First-principles data

* tetragonal InRbH$_{4}$ (#88): HSE theoretical minimum direct energy gap 5.47 eV
* orthorhombic BiAuLi$_{2}$ (#63): r2SCAN+rVV10 theoretical E$_{gap}$ 0.00 eV
* NbSeBr (C2/m): HSE theoretical E$_{gap}$ 0.93 eV
* orthorhombic Co$_{2}$SiSe$_{4}$ (#50): r2SCAN+rVV10 magnetization M 0.00 μB per atom
* parahibbingite (ferrous hydroxychloride): r²SCAN current spin polarization along the optimal direction 0.0 %, maximum altermagnetic spin splitting 0.00 eV, average altermagnetic (AM) splitting of opposite-spin bands 0.000 eV
* CsH2PO4 (P21): r²SCAN mass per unit volume 3.25 g/cc, signed distance to the hull of all other phases (positive above) -19 meV/atom, E$_{coh}$ per atom 4.48 eV atom⁻¹; vs measured: CsH2PO4 (monoclinic, P21/m): density = 3.2 g/cm³
* monoclinic VHgO$_{3}$ (#12): r²SCAN cell volume per atom 15.5 A^3/atom
* monoclinic RuMnO$_{4}$ (#14): r2SCAN+U magnetization M 0.00 μB per atom
* tetragonal Ti$_{3}$MnN$_{4}$ (#139): r²SCAN cell volume per atom 9.4 A^3/atom
* wolframite-type gallium tantalate: r²SCAN E$_{form}$ -2.69 eV atom⁻¹
* AlB4O6N (P63mc): DD-r2SCANH E$_{g}$^dir − E$_{g}$ (DD-r2SCANH) 0.08 eV
* triclinic Cr$_{3}$Mn$_{4}$CoF$_{20}$ (#2): r2SCAN+U magnetization M 0.89 μB per atom
* hexagonal In$_{2}$Sr (#194): r²SCAN E$_{form}$ -0.62 eV atom⁻¹
* monoclinic ditellurium chloride (#12): HSEsol E$_{form}$ -0.23 eV atom⁻¹
* CuGaO2 (Pna21): r2SCANh cell volume per atom 11.8 A^3/atom; vs measured: volume = 11.90 Å³/atom (293 K, diffraction)
* cubic rubidium hexachloroplumbate (#225): DD-r2SCANH with spin-orbit coupling theoretical E$_{gap}$ 3.64 eV
* hexagonal GaNiY (#189): r²SCAN E$_{form}$ -0.63 eV atom⁻¹
* tetragonal NiCuTl$_{2}$F$_{6}$ (#123): r²SCAN (remark: the magnetic order is undecided) largest atomic magnetic moment 1.68 μ_B, saturation magnetic polarisation J$_{s}$ 0.00 T
* tetragonal Mn$_{2}$CuNa$_{3}$S$_{4}$ (#121): GGA-PBE largest atomic magnetic moment 3.97 μ_B, saturation magnetic polarisation J$_{s}$ 0.00 T, ferromagnetic stabilization energy relative to the lowest competing magnetic order -139 meV per magnetic atom
* monoclinic indium sulfide bromide (#14): r²SCAN mass per unit volume 4.43 g/cc, E$_{coh}$ per atom 3.11 eV atom⁻¹
* Ti6CuAl (P-6m2): GGA-PBE cell volume per atom 16.3 A^3/atom
* trigonal BaCdS$_{2}$O$_{8}$ (#147): HSE theoretical minimum direct energy gap 6.61 eV, mass per unit volume 4.07 g/cc, signed distance to the hull of all other phases (positive above) 13 meV/atom
* monoclinic CsC$_{3}$N$_{3}$Se$_{3}$ (#15): r2SCAN+rVV10 magnetization M 0.00 μB per atom
* RbInO2 (R-3m): G₀W₀@r2SCAN (with r2SCAN's spin-orbit coupling added) minimum vertical band gap from one-shot GW with spin-orbit coupling 4.36 eV, theoretical G0W0+SOC direct–fundamental gap difference 0.17 eV